Simulation summary

CaBeAsH (P3m1, #156) (cell parameters taken from SrBeAsH) was studied in HSE06 hybrid DFT, where its theoretical energy gap equals 2.13 eV. Within HSE06 hybrid DFT, ordered Rb0.25K0.75NaS (I4mm, #107) ([100]–[001] shear strain: +3.6%) is found to have a theoretical Eg (direct) of 3.521 eV. Within DFT (PBEsol), ordered MgBiS2Br0.5Cl0.5 (Cm, #8) is found to have a formation enthalpy of -1.05 eV/atom. ordered PbSe0.8Te0.2 (R-3m, #166) (under biaxial strain of -2% in the (0001) plane) was studied in r2SCAN meta-GGA, where its cell volume per atom equals 29.9 Å^3/atom. Within r2SCAN+D3(BJ), NbO2F (Cc, #9) (remark: without LO-TO splitting) is found to have a highest-frequency Γ mode without LO–TO splitting of 997 cm⁻¹. RbSnSb (R3m, #160) was studied in DFT (PBEsol), where its isotropic shear modulus μ (Hill approximation) equals 14.04 GPa, its E_VRH equals 35.02 GPa, its C11 equals 45.33 GPa, its C12 equals 14.79 GPa and its C13 equals 12.18 GPa. Within DFT (PBEsol), AlBAsSb (R3m) is found to have a bulk modulus K of 46 GPa. Within TASK, RbZnSb (P-6m2, #187) is found to have an orientationally averaged effective hole mass (harmonic average) of 0.153 m0. Within vdW-DF3-opt2, Ti2Sn (P63/mmc, #194) (remark: doubtful: the average over energy may be far from the value at the Fermi level itself, and can even change the other way) is found to have an electronic density of states near the Fermi level (within about 0.2 eV) of 0.621 states/eV per atom. When unstrained ZnO (P63mc) is measured, the highest zone-centre phonon is 551.7 cm⁻¹ (single crystal, 10 K, inelastic neutron scattering). ZnO (F-43m, #216) (uniaxial strain ε = +1.2% along [001]) was studied in DFT (PBEsol) (remark: without LO-TO splitting), where its highest-frequency Γ mode without LO–TO splitting equals 389 cm⁻¹. In the lab, BaMgBiF (P4/nmm) shows a band gap of 0.9 eV (LaOAgS-type (1111) tetragonal, powder, diffuse reflectance). Within DD-r2SCANH, BaMgBiF (P4/nmm, #129) is found to have a theoretical Eg (direct) of 1.861 eV. GaAl2As3 (Cmc21, #36) was studied in r2SCAN+D3(BJ)-ATM, where its electron band mass equals 0.21 m0. ordered ScTe0.5S0.5 (P63/mmc, #194) was studied in LAK, where its formation enthalpy equals -1.58 eV/atom. KScSe2 (P-3m1, #164) was studied in HSE06 hybrid DFT, where its theoretical Eg (direct) equals 2.859 eV. Within MACE-MPA-0 (machine-learned potential), Lu2PdZnO6 (R-3, #148) is found to have an isotropic shear modulus μ (Hill approximation) of 48.38 GPa, an E_VRH of 129.3 GPa, a C11 of 230.7 GPa, a C12 of 127.2 GPa, a C13 of 77.39 GPa and a C33 of 181.8 GPa. PdNiO2 (R-3m) (-1% biaxial strain in the (0001) plane) was studied in MACE-MPA-0 (machine-learned potential), where its cell volume per atom equals 11.3 Å^3/atom.